## Ca$_2$ZnF$_6$ (P-3m1, no. 164)
mBEEF results
electron band mass: 0.58 m_0

## InAl$_4$NAs$_4$ (R3m, no. 160)
GGA-PBEsol results
minimum optical phonon frequency ω$_{min}$ at the Γ point (imaginary modes negative): 23.98 cm^-1

## BaMg$_3$O$_4$ (Pm-3m, no. 221)
LDA results
Debye temperature from elastic wave velocities: 545.8 K

## CuAgCdGeTe$_4$ (I-4, no. 82)
HSE06 results
harmonic average of the effective mass of holes over crystal directions: 0.172 m_0
ΔE$_{mix}$ vs. I-42m Cu$_2$CdGeTe$_4$ and I-42m Ag$_2$CdGeTe$_4$: 1.073 meV/atom

## AgSnF$_6$ (P-1, no. 2), -1.5% (001) biaxial strain
PET-OMAD-S (machine-learned potential) results
cell volume per atom: 15.0 Å3/atom
measured: unstrained AgSnF6 (P-1): volume = 14.73 Å³/atom (diffraction)

## InAl4N5 (R-3m), at 12 GPa
HSE06 results
computed minimum direct energy gap: 5.019 eV
measured: Al0.8In0.2N (alloy, P63mc): band gap = 4.24 eV (film, along c, 300 K, spectroscopic ellipsometry)

## KAgCl$_2$ (potassium dichloroargentate(I)) (C2/m, no. 12)
GGA-PBEsol results
a-axis lattice constant: 8.262 angstrom
length of lattice vector b: 4.729 angstrom
unit cell dimension c: 7.935 angstrom
crystal density: 2.457 g cm⁻³
mean distance to the closest neighbouring atom: 2.502 angstrom
mean interatomic distance between silver and its 2 nearest neighbouring atoms: 2.298 angstrom

## SrPbF6 (R-3m)
PBEsol+U results
remark: without LO-TO splitting
highest phonon wavenumber at q = 0 (without LO–TO splitting): 525 cm^-1

## SrPtCuZn (R3m), +1.6% uniaxial strain along [1-100]
PET-OMat-S (machine-learned potential) results
cell volume per atom: 22.3 Å3/atom

## Ni5Al3 (Cmmm), +3% biaxial strain in the (010) plane
HSE06 results
remark: without LO-TO splitting
highest phonon wavenumber at q = 0 (without LO–TO splitting): 375 cm^-1

## PbLaO$_2$F (P2$_1$/m, no. 11)
SevenNet-0 (machine-learned potential) results
enthalpy of formation: -2.75 eV per atom

## HfCoNiIn (I-4m2, no. 119)
WC results
average DOS within approximately ±0.4 eV of the Fermi level: 0.820 states/eV per atom
spin polarization ratio near the Fermi energy: -8.34 %
maximum local spin moment: 0.412 Bohr magnetons

## CrB-type YGe, [010]–[100] shear strain: +3.6%
SevenNet-0 (machine-learned potential) results
remark: without LO-TO splitting
highest phonon wavenumber at q = 0 (without LO–TO splitting): 155 cm^-1

## BaS (barium monosulfide) (P6$_3$/mmc, no. 194)
GW (G0W0@HSE06) results
computed bandgap energy: 3.57 eV
measured: BaS (Fm-3m): band gap = 4.0 eV

## Hf$_5$SnSe$_{12}$ (F222, no. 22)
HSE06 results
computed bandgap energy: 0.84 eV

## Zr$_2$Se (P4/nmm, no. 129)
r²SCAN results
average DOS within approximately ±0.2 eV of the Fermi level: 0.600 states/eV per atom
Drude ħω_p (rms average over x, y and z): 2.878 eV
basal-plane Drude plasma energy ħω_p: 3.338 eV
intraband plasma frequency ω$_p$ (E ∥ c): 1.599 eV
orientation-averaged ρλ product: 23.77 10⁻¹⁶ Ω m²
resistivity–mean free path product in the basal plane: 17.88 10⁻¹⁶ Ω m²

## Li$_7$AgO$_4$ (P-43m, no. 215)
r²SCAN results
harmonic average of the effective mass of holes over crystal directions: 1.846 m_0

## Sr$_2$Ru$_4$Si$_3$Ge (Amm2, no. 38)
HSE06 results
cell volume per atom: 18.5 Å3/atom

## AgHg2InSe4 (I-42m)
CAM-B3LYP results
cell volume per atom: 29.0 Å3/atom

## Mo$_3$Ir (Pm-3n, no. 223), external pressure of 7.5 GPa
LDA results
average DOS within approximately ±0.2 eV of the Fermi level: 1.059 states/eV per atom

## Mg$_4$Ag$_5$PdSn$_2$ (Cm, no. 8)
GGA-PBEsol results
polycrystalline transverse sound velocity: 1.798 km s⁻¹
Debye temperature from elastic wave velocities: 230.0 K

## Li5CuO4 (C2/m), -1% biaxial strain in the (100) plane
r²SCAN results
ΔE vs. the undeformed cell: 1.007 meV/atom
average in-plane stress (tensile positive): -1.740 GPa

## Rb$_2$Ba$_2$BiSb (P-4m2, no. 115)
HSE06 results
minimum optical phonon frequency ω$_{min}$ at the Γ point (imaginary modes negative): 25.34 cm^-1

## Ga$_4$S$_4$TeSe (Imm2, no. 44)
GGA-PBEsol results
polycrystalline transverse sound velocity: 2.197 km s⁻¹
Debye temperature from elastic wave velocities: 248.2 K

## RhSn$_2$ (Fm-3m, no. 225), +2% biaxial strain parallel to (001), zero out-of-plane strain
PET-MAD-S 1.6 (machine-learned potential) results
minimum optical phonon frequency ω$_{min}$ at the Γ point (imaginary modes negative): 129.9 cm^-1

## Mg$_2$Cd$_2$SSe$_3$ (P3m1, no. 156)
GGA-PBEsol results
harmonic average of the effective mass of holes over crystal directions: 0.386 m_0
Hill shear modulus: 15.23 GPa
aggregate Young's modulus Y (VRH): 41.61 GPa
C11: 73.63 GPa
C12: 44.19 GPa

## In$_3$Al$_2$P$_2$As$_3$ (Imm2, no. 44)
MACE-MPA-0 (machine-learned potential) results
enthalpy of formation: -0.33 eV per atom

## NaBiTi$_2$O$_6$ (BNT) (Pmm2, no. 25)
HSE06 results
cell volume per atom: 12.8 Å3/atom

## Ga4AlP4As (Imm2), +0.8% biaxial strain in the (010) plane
r²SCAN results
ε(0): 11.5

## Na2PbHgCl6 (R3), +1.5% uniaxial strain along [1-100], other dimensions held
HSEsol+SOC results
computed bandgap energy: 3.11 eV

## Sr$_2$NiCuSb$_2$ (P-6m2, no. 187), +2.4% biaxial strain parallel to (0001), zero out-of-plane strain
TASK results
average DOS within approximately ±0.2 eV of the Fermi level: 0.598 states/eV per atom

## BaCdGe (P6$_3$/mmc, no. 194)
r²SCAN results
cell volume per atom: 30.6 Å3/atom
measured: volume = 29.99 Å³/atom (diffraction)